Simulation summary

* rhombohedral LAO (space group R-3c), constrained to the DyAlO₃ lattice: r2SCAN calculated minimum direct energy gap 4.448 eV; vs lab value: unstrained LaAlO3 (R-3c): band gap = 5.6 eV (single crystal, optical measurement)
* ordered Sn₀.₅Ge₀.₅S₂ (space group P2/m): PBE+D3(BJ) calculated minimum direct energy gap 1.022 eV
* Zr₃TiO₆Te₂ (space group Pm), constrained to the Zr₃TiO₆Se₂ lattice: rSCAN (remark: doubtful: the gap is so narrow that the bands may be crossed or inverted) calculated minimum direct energy gap 0.322 eV
* Li₄AsH (space group I4₁/a), -0.75% [001] uniaxial strain: PBEsol calculated minimum direct energy gap 1.370 eV
* α-germanium nitride, under biaxial strain of -2% in the (0001) plane: HSE06@PBE calculated minimum direct energy gap 4.198 eV
* Sb₃AsSe₃ (space group R3m), +1.2% [1-100] uniaxial strain: PBE+D3(BJ) calculated minimum direct energy gap 1.180 eV
* Ge₃TiO₈ (space group P2/m), constrained to the Ge₃HfO₈ lattice: PBEsol calculated minimum direct energy gap 0.970 eV
* germanium diselenide (space group Ibam), constrained to the SiSe₂ lattice: HSE06@PBE calculated minimum direct energy gap 1.871 eV; vs lab value: unstrained GeSe2 (P21/c): band gap = 2.5 eV (crystalline)
* KY₂AgO₄ (space group C2/m), under biaxial strain of -2.4% in the (010) plane: revPBE calculated minimum direct energy gap 2.728 eV
* cubic perovskite PZO, optimization started from an orthorhombic Pmmm cell: HSE06@PBE calculated minimum direct energy gap 3.498 eV
* In₂AlGaS₆ (space group R3): HSE06@PBE calculated minimum direct energy gap 2.104 eV
* fluorite calcium fluoride, under biaxial strain of +1% in the (111) plane: HSE06@PBE calculated minimum direct energy gap 10.06 eV; vs lab value: unstrained CaF2 (Fm-3m): smallest direct gap = 12.1 eV (far-UV reflectance)
* Cd6S2Se3Te (space group P3m1): PBE0+D3(BJ) calculated minimum direct energy gap 1.476 eV
* Al₃PAsSb (space group P3m1), +2% [11-20] uniaxial strain: PBE0 calculated minimum direct energy gap 1.788 eV
* magnesium sulfide (space group P3m1), under biaxial strain of -1% in the (0001) plane: HSE06@PBE calculated minimum direct energy gap 4.399 eV
* chalcopyrite magnesium silicon nitride (space group I-42d), +3% [110] uniaxial strain: GW (G0W0 from PBE) calculated minimum direct energy gap 5.056 eV; vs lab value: MgSiN2 (Pna21): smallest direct gap = 6.35 eV (film, optical transmittance)